- Cu2VAsO7 (C2/c), random alloy: DFT-HSE06 calculated band gap 3.57 eV
- NixZn1−xWO4 (x = 0.25) (P2/c), chemically disordered alloy: DFT-HSE06 calculated band gap 4.25 eV
- Cu2Cd0.7Zn0.3GeTe4 (I-42m), random alloy: DFT-HSE06 calculated band gap 0.59 eV
- HfxPt1−xSe2 (x = 0.952) (P-3m1), chemically disordered alloy: DFT-HSE06 calculated band gap 1.19 eV
- Sc5Se6 (C2/m): DFT-r2SCAN calculated band gap 0.00 eV
- LuxY1−xVO3 (x = 0.5) (Pnma), chemically disordered alloy: DFT-HSE06 calculated band gap 2.43 eV
- chalcopyrite cadmium silicon arsenide: DFT-r2SCAN calculated band gap 1.09 eV [experiment: band gap 1.6 eV (chalcopyrite, 298 K)]
- orthorhombic molybdenum digermanide: DFT-r2SCAN calculated band gap 0.00 eV [experiment: MoGe2 (phase not stated): band gap 0 eV (metallic, no gap)]
- orthorhombic scandium molybdate: DFT-r2SCAN calculated band gap 4.05 eV
- PdBa2F6 (Cmce): DFT-r2SCAN calculated band gap 2.21 eV
- BaMo0.5W0.5O4 (I41/a), random alloy: DFT-HSE06 calculated band gap 5.68 eV
- CuGaxB1−xSe2 (x = 0.875) (I-42d), chemically disordered alloy: DFT-HSE06 calculated band gap 1.48 eV
- GdxY1−xNbO4 (x = 0.5) (C2/c), chemically disordered alloy: DFT-HSE06 calculated band gap 5.24 eV
- CdSe0.75Te0.25 (P63mc), random alloy: DFT-HSE06 calculated band gap 1.45 eV
- H-type lanthanum disilicate: DFT-r2SCAN calculated band gap 5.37 eV
- MoS1.485Te0.515 (R3m), random alloy: DFT-HSE06 calculated band gap 1.50 eV
- Ti2TeS3 (Pm): r2SCAN+rVV10 calculated band gap 0.00 eV
- Y4C2Te (R-3m): r2SCAN+rVV10 calculated band gap 0.00 eV
- Cu2ZnGe0.375Sn0.625S4 (I-42m), random alloy: DFT-HSE06 calculated band gap 1.32 eV
- CuxAg1−xGaS2 (x = 0.375) (I-42d), chemically disordered alloy: DFT-HSE06 calculated band gap 2.09 eV
- Ba3V0.5Nb1.5O8 (R-3m), chemically disordered alloy: DFT-HSE06 calculated band gap 5.63 eV
- CuAlS1.786Se0.214 (I-42d), random alloy: DFT-HSE06 calculated band gap 3.03 eV
- (LuxIn1−x)2Si2O7 (x = 0.9) (C2/m), chemically disordered alloy: DFT-HSE06 calculated band gap 6.04 eV
- LaTi0.25Ga0.75O3 (Pnma), random alloy: DFT-HSE06 calculated band gap 2.49 eV
- Cu2ZnSi0.75Sn0.25S4 (Pmn21), random alloy: DFT-HSE06 calculated band gap 2.07 eV
- hafnium titanate (HfTiO4) (P2/c): DFT-r2SCAN calculated band gap 3.54 eV [experiment: HfTiO4 (orthorhombic, Pbcn): optical gap 3.42 eV (film, annealed, indirect allowed transition, XPS Hf:Ti 0.38:0.62, optical absorption)]
- Ga0.1In0.9TaO4 (P2/c), random alloy: DFT-HSE06 calculated band gap 5.31 eV
- GaHg2CuS4 (I-4): DFT-r2SCAN calculated band gap 0.18 eV
- silicon (Si): DFT-r2SCAN calculated band gap 0.77 eV [experiment: band gap 1.12 eV (diamond structure)]
- ScCe3O4Br4 (Amm2): r2SCAN+rVV10 calculated band gap 0.69 eV
- tantalum dioxide (TaO2) (P2_1/c): DFT-r2SCAN calculated band gap 0.28 eV [experiment: TaO2 (P42/mnm): band gap 0.3 eV (film, spectroscopic ellipsometry)]
- CuAlxIn1−xS2 (x = 0.375) (I-42d), chemically disordered alloy: DFT-HSE06 calculated band gap 1.75 eV